DFT results

* KAgO2 (Cmcm): DFT-HSE06 theoretical smallest direct gap 3.152 eV, energy relative to the Pmmm structure -27.30 meV/atom
* ScBi3Ru2O9 (C2/m), at 15 GPa: DFT-PBEsol net magnetic moment 0.08 μB per atom
* C18H10Cl2As2O4 (P21/c): rVV10 volume 11.3 Å³ per atom
* Ti3Nb3Pd2 (R32): PET-OMat-S (machine-learned potential) elastic constant C44 79.46 GPa, Poisson's ratio (Hill average) 0.311, longitudinal speed of sound in a polycrystal 5.533 km/s, transverse speed of sound in a polycrystal 2.896 km/s, elastic Debye temperature 376.3 K
* C6H4BrNO (P21/c), at 6 GPa: rVV10 mean electron effective mass 2.37 electron masses
* ZrS2Br2 (C2/m): PET-OMAD-S+D3(BJ) (machine-learned potential) shear modulus (Hill average) 15.48 GPa, Young's modulus (Hill average) 38.94 GPa, Poisson's ratio (Hill average) 0.257
* AgNCO (P21/m), at 1.5 GPa: HSE06+D3 mean electron effective mass 1.67 electron masses
* VNb7 (P4/mmm): HSE12 theoretical band gap 0.00 eV
* skippenite (Bi2Se2Te) (R-3m), +1.5% biaxial strain in the (11-20) plane: rev-vdW-DF2 mean electron effective mass 0.12 electron masses
* Mg5Zr4 (I4/mmm): DFT-PBEsol elastic constant C33 77.08 GPa, elastic constant C44 54.94 GPa, Poisson's ratio (Hill average) 0.275, longitudinal speed of sound in a polycrystal 5.003 km/s, transverse speed of sound in a polycrystal 2.787 km/s, elastic Debye temperature 328.8 K
* Cd4SnS3Te2 (R3m): r2SCAN+rVV10 density of states within about 0.2 eV of the Fermi level 0.157 states/eV per atom
* Ba3Sc2O7 (I4/mmm): MACE-MPA-0 (machine-learned potential) lowest optical phonon at the zone centre (negative if imaginary) 52.63 cm⁻¹
* AgRh7 (R-3m): DFT-PBEsol density of states within about 0.2 eV of the Fermi level 1.217 states/eV per atom
* MnCo7 (Fm-3m), at 9 GPa: DFT (LDA) net magnetic moment 1.07 μB per atom
* In3Ga4Sb3As4 (R3m), -1% biaxial strain in the (10-10) plane: PET-MAD-S 1.6 (machine-learned potential) volume 27.5 Å³ per atom
* LiO2 (P42/mnm): DFT (LDA) volume 8.8 Å³ per atom [observed: LiO2 (Fm-3m): volume 8.59 Å³/atom (diffraction)]
* TaVNi4 (Pmmn): DFT-PBEsol formation energy -0.28 eV per atom
* WCo4Ga3 (P4/mmm): WC volume 11.9 Å³ per atom
* Au8SiGe3S12 (P1): DFT-PBEsol hole mass (harmonic mean over directions) 1.232 m_e
* MgIn2SiN4 (I-42m), +0.8% biaxial strain in the (001) plane: DFT-r2SCAN mean electron effective mass 0.20 electron masses
* C2H6Hg (P21/c), +1.12% shear strain between [001] and [010]: vdW-DF2 (remark: doubtful) hole mass (harmonic mean over directions) 2.228 m_e
* TaW6Ru (P4/mmm): BLYP density of states within about 0.2 eV of the Fermi level 0.737 states/eV per atom
* AuNi2VS4 (P-42m), on the lattice of AgNi2VS4: DFT-r2SCAN density of states within about 0.2 eV of the Fermi level 0.588 states/eV per atom, spin polarisation near the Fermi level -88.10 %, largest spin moment on one atom 0.701 μB
* HfCdMg2 (P4/mmm): BEEF-vdW (remark: without LO-TO splitting) highest zone-center phonon frequency 265 cm⁻¹
* La6Pt2Au (P-31m): PET-OMat-S (machine-learned potential) bulk modulus 39 GPa
* CuGa4MnSe8 (R3m), +1.5% biaxial strain in the (0001) plane: DFT-r2SCAN density of states within about 0.4 eV of the Fermi level 0.171 states/eV per atom, spin polarisation near the Fermi level 77.98 %, largest spin moment on one atom 4.082 μB, energy relative to the unstrained cell 4.257 meV/atom, mean in-plane stress, positive in tension 2.086 GPa
* 1T-PdSe2 (P-3m1), started as C2/m: r2SCAN+D3(BJ) density 7.409 g/cm³, mean distance to the nearest neighbour 2.521 Å, lattice constant a 3.746 Å, lattice constant c 4.875 Å, shortest distance from Pd to another atom 2.521 Å [observed: PdSe2 (distorted pyrite-type orthorhombic, Pbca): density 6.77 g/cm³]
* Ti2RuNiBi2 (I-42d): mBJ hole mass (harmonic mean over directions) 0.724 m_e
* CsCl-type TlBr (Pm-3m): DFT-PBEsol volume 30.0 Å³ per atom [observed: volume 31.52 Å³/atom (diffraction)]
* LaY2O4 (Cmcm), +0.75% biaxial strain in the (001) plane: DFT-r2SCAN volume 14.9 Å³ per atom
* Co4Au (I4/m), spins ferromagnetic: DFT-r2SCAN theoretical band gap 0.00 eV
* ordered BaIn2.5Al1.5 (P-4m2), -0.75% biaxial strain in the (001) plane: MACE-MPA-0 (machine-learned potential) volume 27.9 Å³ per atom